Simulation summary

Within PET-OMat-S (machine-learned potential), monoclinic In₂GaAlP₄ (Cm, #8) is found to have an atomic volume of 23.6 Å³/atom.
rhombohedral NbW₃ (R3̄m, #166) was studied in DFT (LDA), where its atomic volume equals 15.8 Å³/atom.
Within PBE+D3(BJ), Hf2Br3Cl3 (P-62m) (remark: doubtful) is found to have an atomic volume of 28.5 Å³/atom.
monoclinic CaBrCl (P2/m, #10) (superlattice period 1 + 1) was studied in DFT (LDA), where its atomic volume equals 28.3 Å³/atom.
Within PBE+D3(BJ), trigonal MoWS₃Se (P3m1, #156) (superlattice period 1 + 1) is found to have an atomic volume of 17.9 Å³/atom.
Within DFT (LDA), trigonal ZnCdHg₂S₂Te₂ (P3m1, #156) (superlattice period 2 + 2) is found to have an atomic volume of 27.2 Å³/atom.
orthorhombic ordered Zr₀.₅Ti₀.₅Ge (Pmma, #51) was studied in DFT-PBEsol, where its atomic volume equals 17.1 Å³/atom.
orthorhombic Ta₃Ti (Cmmm, #65) was studied in MACE-MPA-0 (machine-learned potential), where its atomic volume equals 17.9 Å³/atom.
trigonal WMoS₂Te₂ (P3m1, #156) was studied in rev-vdW-DF2, where its atomic volume equals 21.2 Å³/atom.
Within DFT-r2SCAN, monoclinic HfZrGeSiO₈ (P2, #3) (superlattice period 2 + 2) is found to have an atomic volume of 10.1 Å³/atom.
Ru4Ir2CoNi (Pmmn) (2 + 2 superlattice) was studied in MACE-MPA-0 (machine-learned potential), where its atomic volume equals 13.4 Å³/atom.
tetragonal SnPbSeTe (P4/mmm, #123) was studied in DFT-PBEsol, where its atomic volume equals 30.1 Å³/atom.
orthorhombic Ta₂Nb₂CN₂ (Pmm2, #25) (superlattice period 2 + 2) was studied in DFT-PBEsol, where its atomic volume equals 11.8 Å³/atom.
tetragonal SnPb (P4/nmm, #129) (superlattice period 2 + 2) was studied in PET-OMat-S (machine-learned potential), where its atomic volume equals 30.0 Å³/atom.
Within PET-OMAD-S (machine-learned potential), ScGaAlBP4 (Pm) (1 + 1 superlattice) is found to have an atomic volume of 18.4 Å³/atom.
ZrSnS2SeTe (P3m1) (1 + 1 superlattice) was studied in PBE+D3(BJ), where its atomic volume equals 24.9 Å³/atom.
Within PET-OMat-S (machine-learned potential), rhombohedral NbMo₃ (R3̄m, #166) is found to have an atomic volume of 16.3 Å³/atom.
tetragonal SrBaHfZrO₆ (P4mm, #99) (superlattice period 1 + 1) was studied in MACE-MPA-0 (machine-learned potential), where its atomic volume equals 14.8 Å³/atom.
orthorhombic ordered Ta₀.₅Nb₀.₅W₂ (Cmme, #67) (superlattice period 2 + 2) was studied in vdW-DF-C09, where its atomic volume equals 16.3 Å³/atom.
wurtzite AlAs (P63mc) was studied in PET-OMat-S (machine-learned potential), where its atomic volume equals 23.6 Å³/atom. In experiments on AlAs (F-43m), the volume is 22.67 Å³/atom (diffraction).
Within DFT-r2SCAN, rutile VO₂ (P4₂/mnm, #136) is found to have an atomic volume of 9.8 Å³/atom. When it is measured, the volume is 9.77 Å³/atom (diffraction).
monoclinic Nb₂Mo₄IrPt (Pm, #6) was studied in DFT (LDA), where its atomic volume equals 15.4 Å³/atom.
orthorhombic ZrTiTa₂W₂ (Pmma, #51) (superlattice period 1 + 1) was studied in PET-OMAD-S (machine-learned potential), where its atomic volume equals 17.6 Å³/atom.
Within AM05, tetragonal NaBiTe₂ (I4₁/amd, #141) is found to have an atomic volume of 32.4 Å³/atom.